Calculated properties

r2SCAN predicts that Ba4SbICl4 (Cm) (+1% uniaxial strain along [010]) has a volume of 39 Å³ per atom. PET-OMat-S (machine-learned potential) gives CsNa2Bi (Fm-3m) a longitudinal speed of sound in a polycrystal of 2.252 km/s, a transverse speed of sound in a polycrystal of 1.156 km/s and an elastic Debye temperature of 117.0 K. r2SCAN predicts that HgN2 (C2/m) has a hole mass (harmonic mean over directions) of 0.504 m_e. SevenNet-l3i5 (machine-learned potential) gives Ti2YS (R3m) (on the lattice of Ti2InS) a lowest optical phonon at the zone centre (negative if imaginary) of 65.69 cm⁻¹. HSE06+D3 predicts that trigonal ZrTiSnSe$_{6}$ (P3m1, no. 156) (+1.5% strain along [0001], no Poisson relaxation) has a calculated smallest direct gap of 0.923 eV, an energy relative to the unstrained cell of 0.282 meV/atom and a uniaxial stress, positive in tension of 0.297 GPa. PBEsol predicts that orthorhombic germanium disulfide (Fdd2, no. 43) (ε_[010] = +0.8%, uniaxial) (remark: without LO-TO splitting) has a top optical phonon of 428 cm⁻¹. r2SCAN predicts that Sr2Al3Ge (R-3m) has an energy of formation of -0.4 eV per atom. MACE-MPA-0 (machine-learned potential) gives rhombohedral strontium carbonate (R3m, no. 160) a lowest optical phonon at the zone centre (negative if imaginary) of 48.56 cm⁻¹. LDA gives cubic diamond (carbon) (+3% biaxial (110) strain at constant perpendicular cell length) a mean electronic relative permittivity of 5.912 and a long-wavelength refractive index (mean over directions) of 2.432. As measured, unstrained C (Fd-3m) has an electronic permittivity of 5.7. As measured, unstrained C (diamond, Fd-3m) has a refractive index of 2.4 (293 K). PBEsol gives tetragonal ZrTi$_{5}$Zn$_{2}$In$_{4}$ (I4mm, no. 107) a calculated band gap of 0.0 eV. MACE-MPA-0 (machine-learned potential) gives tetragonal NaAgS (P4/nmm, no. 129) a bulk modulus of 41 GPa. r2SCAN+D3(BJ) predicts that monoclinic Hf$_{2}$Sn$_{2}$Se$_{3}$S$_{5}$ (Cm, no. 8) (remark: doubtful) has a hole mass (harmonic mean over directions) of 0.614 m_e.